DFT results

DFT-HSE06 run on Pb2Al2O5 in Immm finished: calculated minimum direct band gap = 3.235 eV
MN15 run on ScPS4 in P-1, under biaxial strain of -0.75% in the (001) plane finished: calculated minimum direct band gap = 4.627 eV
DFT-HSE06 run on Zn5HgSiO8 in Immm finished: calculated minimum direct band gap = 1.418 eV, median photon energy of the optical transitions = 9.435 eV
WC run on LaBiO2Te in P21/m finished: calculated minimum direct band gap = 1.791 eV
AM05 run on M'-YTaO4 in P2/c finished: calculated minimum direct band gap = 4.463 eV; vs lab value: YTaO4 (C2/c): band gap 5.0 eV (transmittance)
DFT-HSE06 run on ordered Hf0.5Ti0.5GeO4 in Imm2, (001) plane strained biaxially by +1.5%, remaining dimensions unchanged finished: calculated minimum direct band gap = 3.373 eV, mean in-plane stress (negative in compression) = 6.721 GPa
evGW0@r2SCAN run on ordered Hg0.2Zn0.8S0.2Se0.8 in I-4m2 finished: calculated minimum direct band gap = 1.817 eV
DFT-PBEsol run on Mg2PN3 in Cmc2_1, +1.2% [010] uniaxial strain finished: calculated minimum direct band gap = 4.308 eV
TM run on SnPt4S10 in C2/m finished: calculated minimum direct band gap = 1.145 eV
DFT-r2SCAN run on Ag2CdZrSSe3 in Amm2 finished: calculated minimum direct band gap = 1.338 eV
DFT-HSE06 run on SrGe2I6 in C2/m, under biaxial strain of -2% in the (001) plane finished: calculated minimum direct band gap = 3.140 eV
DFT-HSE06 run on ZnN6 in C2, under biaxial strain of -2% in the (001) plane finished: calculated minimum direct band gap = 5.061 eV, directionally averaged hole effective mass (harmonic mean) = 1.688 m_e, energy relative to the unstrained structure = 2.378 meV per atom, mean in-plane stress (negative in compression) = -0.912 GPa